DFT results

crystal & space group & system & theory & result & experimental value \\
\hline
Pd2Pt4Ge3 & Amm2 & - & DFT-PBE & density of states within about 0.4 eV of the Fermi level 0.228 states/eV per atom & - \\
Ba4Te3S & Pm-3m & - & DFT-PBEsol & electron effective mass 0.36 m_e & - \\
HgZn2Sn3P6 & #115 & niobium atom occupying a tin lattice site (site 2 of 2), 1 in 6 & SevenNet-0+D3(BJ) (machine-learned potential) & substitution energy 0.26 eV & - \\
zirconium(IV) carbide & - & film, in (110) orientation,, about 8 Å thick, with Nb for the outermost Zr & r²SCAN+SOC & calculated band gap 0.00 eV & - \\
BiSb3Te6 & #8 & 2D slab, 3 layers & PBE+D3(BJ) & electron affinity 4.34 eV & - \\
fluorite-type nickel disilicide & - & (111) face, 9.3 Å film & DFT-PBE & work function 4.50 eV & NiSi2 (Fm-3m): work function = 5.03 eV \\
bcc elemental iron & #229 & - & DFT-PBE & volume 11.5 Å³/atom & volume = 11.64 Å³/atom (10 K, diffraction) \\
YSc7N8 & #12 & oxygen atom occupying a nitrogen lattice site (site 3 of 4), 6.25% O & DFT-PBEsol & density of states within about 0.4 eV of the Fermi level 0.075 states/eV per atom & - \\